First-principles data

When HgLiPO4 (Pnma) is calculated with GGA-PBEsol, the average volume per atom is 12.1 Å3/atom. Experiment gives HgLiPO4 (P-421m) a volume of 12.14 Å³/atom (293 K, diffraction). We ran DFT-LDA on Sn8AuPd (C222) (uniaxial [010] strain of +3%) and found that its average volume per atom is 23.8 Å3/atom. We ran GGA-PBE on ordered ZnS0.2Se0.6Te0.2 (Imm2) (+1.6% (001) biaxial strain, out-of-plane dimension fixed) and found that its wavenumber of the lowest-lying optical phonon at the Brillouin zone centre (negative if imaginary) is 47.56 cm-1. We ran HSE06 hybrid DFT on ZnMnTe2 (R-3m) and found that its max. atomic spin moment ms is 4.356 μ_B. When orthorhombic BaI2 (Pnma) (+3% biaxial strain in the (001) plane) is calculated with GGA-PBE (remark: without LO-TO splitting), the ω_max(Γ) is 98 cm-1. We ran MACE-MPA-0 (machine-learned potential) on Sn4Ru6YLa (P6/mmm) and found that its formation enthalpy is -0.15 eV/atom. When BiInSe2 (R-3m) is calculated with r2SCAN meta-GGA, the theoretical density is 6.962 g/cm^3, the average nearest-neighbour interatomic distance is 3.026 Å, the lattice constant a is 4.280 Å, the lattice parameter c is 21.73 Å and the average of the 6 shortest interatomic distances from the In site is 3.144 Å. We ran GGA-PBE on Ta2CaLi2O7 (I4/mmm) (remark: doubtful: it includes the strain energy of another functional's geometry) and found that its formation enthalpy is -2.86 eV/atom. When CdHgZn2S4 (Cm) is calculated with PET-MAD-S 1.6 (machine-learned potential), the average volume per atom is 22.5 Å3/atom. We ran PW91 on ZnCd2Se3 (I-4m2) and found that its average volume per atom is 27.8 Å3/atom. We ran revPBE on L10 CuNi (P4/mmm) and found that its Fermi velocity averaged over the Fermi surface is 2.721 10⁵ m/s. We ran GGA-PBE on ordered Ba0.5Sr0.5Hf0.5Ti0.5O3 (Pmmm) ((001)-plane biaxial strain: +1%) and found that its first-shell Hf bond distance (max.) is 2.099 Å and its strain perpendicular to the (001) plane is -0.622 %.